{"compound": "zincblende BP", "method": "GW (G₀W₀@PBE)", "calculated lowest direct bandgap [eV]": 4.294, "lab value": "BP (F-43m): smallest direct gap = 4.25 eV (film, photo- and electroreflectance)"}
{"compound": "half-Heusler NiSbSc", "space_group": "F-43m", "system": "(001) plane strained biaxially by +0.75%", "method": "DFT-HSE06", "calculated lowest direct bandgap [eV]": 1.653}
{"compound": "cubic F3RbZn", "method": "HSE06@PBE", "calculated lowest direct bandgap [eV]": 7.504}
{"compound": "zincblende CdTe", "method": "B3PW91", "calculated lowest direct bandgap [eV]": 1.867, "lab value": "band gap = 1.4 eV (p-type electrode)"}
{"compound": "Ba2HN", "space_group": "R-3m", "system": "(0001) plane strained biaxially by +1%", "method": "HSE06@PBE", "calculated lowest direct bandgap [eV]": 2.332}
{"compound": "bromellite (BeO)", "system": "pressurized to 20 GPa", "method": "GW (G₀W₀@PBE)", "calculated lowest direct bandgap [eV]": 11.36, "lab value": "BeO (P63mc) at ambient pressure: band gap = 10.5 eV"}
{"compound": "2H-AlN", "system": "uniaxially strained by +2% along [11-20]", "method": "PBE+D3(BJ)", "calculated lowest direct bandgap [eV]": 4.037, "lab value": "unstrained AlN (wurtzite, P63mc): band gap = 6.02 eV (298 K)"}
{"compound": "rocksalt OSr", "space_group": "Fm-3m", "system": "(001) plane strained biaxially by -2%", "method": "HSE06@PBE", "calculated lowest direct bandgap [eV]": 4.960, "lab value": "unstrained OSr (NaCl type, Fm-3m): smallest direct gap = 5.79 eV (single crystal, 2 K, direct gap at X point)"}
{"compound": "LiF", "space_group": "Fm-3m", "system": "+0.5% biaxial strain in the (111) plane", "method": "PBEsol+D3(BJ)", "calculated lowest direct bandgap [eV]": 8.992, "lab value": "unstrained LiF (rock salt, Fm-3m): band gap = 13.7 eV (mostly low-temperature values)"}
{"compound": "Al2AsInP2", "space_group": "I-4m2", "method": "GW (G₀W₀@PBE)", "calculated lowest direct bandgap [eV]": 2.468}
{"compound": "antifluorite Li2Se", "space_group": "Fm-3m", "system": "pressurized to 8 GPa", "method": "GW (G₀W₀@PBEsol)", "calculated lowest direct bandgap [eV]": 5.748}
{"compound": "sphalerite TeZn", "system": "(110) plane strained biaxially by -1.5%", "method": "GW (G₀W₀@PBE)", "calculated lowest direct bandgap [eV]": 2.278, "lab value": "unstrained TeZn (F-43m): band gap = 2.26 eV"}
{"compound": "CdTe2Zn", "space_group": "R3m", "method": "DFT-PBE", "calculated lowest direct bandgap [eV]": 0.627}
{"compound": "BaCa2Sb2", "space_group": "P-3m1", "method": "GLLB-SC", "calculated lowest direct bandgap [eV]": 2.774}
{"compound": "GeSi3", "space_group": "P-4m2", "system": "[110]–[001] shear strain: +4.5%", "method": "DFT-HSE06", "calculated lowest direct bandgap [eV]": 1.188}
{"compound": "ferroelectric LiO3Ta", "space_group": "R3c", "method": "DFT-PBEsol", "calculated lowest direct bandgap [eV]": 3.726, "lab value": "smallest direct gap = 4.9 eV (298 K)"}
{"compound": "sphalerite (SZn)", "system": "uniaxially strained by +1.5% along [001]", "method": "GW (G₀W₀@PBE)", "calculated lowest direct bandgap [eV]": 3.319, "lab value": "unstrained SZn (β, F-43m): band gap = 3.6 eV (0 K)"}
{"compound": "rock-salt NaBr", "space_group": "Fm-3m", "method": "DFT-PBEsol", "calculated lowest direct bandgap [eV]": 4.054, "lab value": "band gap = 7.4 eV"}
{"compound": "zincblende GaP", "space_group": "F-43m", "system": "(001) plane strained biaxially by +2.4%", "method": "PBE0@PBE", "calculated lowest direct bandgap [eV]": 3.059, "lab value": "unstrained GaP (F-43m): smallest direct gap = 2.88 eV (0 K, optical absorption)"}
{"compound": "AlBP2", "space_group": "P3m1", "system": "uniaxially strained by -1.5% along [1-100]", "method": "DFT-r2SCAN", "calculated lowest direct bandgap [eV]": 1.546}
{"compound": "MgZnSSe", "space_group": "P3m1", "method": "WC", "calculated lowest direct bandgap [eV]": 1.698}
{"compound": "pyrite-type MgSe2", "method": "BLYP", "calculated lowest direct bandgap [eV]": 1.806}
{"compound": "KO3Ta", "space_group": "Pm-3m", "method": "PBE0@PBE", "calculated lowest direct bandgap [eV]": 5.200, "lab value": "smallest direct gap = 4.35 eV (single crystal, spectroscopic ellipsometry)"}
{"compound": "rhombohedral AlLaO3", "space_group": "R-3c", "system": "pressurized to 4 GPa", "method": "LDA (VWN)", "calculated lowest direct bandgap [eV]": 3.935, "lab value": "AlLaO3 (perovskite, R-3c) at ambient pressure: band gap = 5.6 eV"}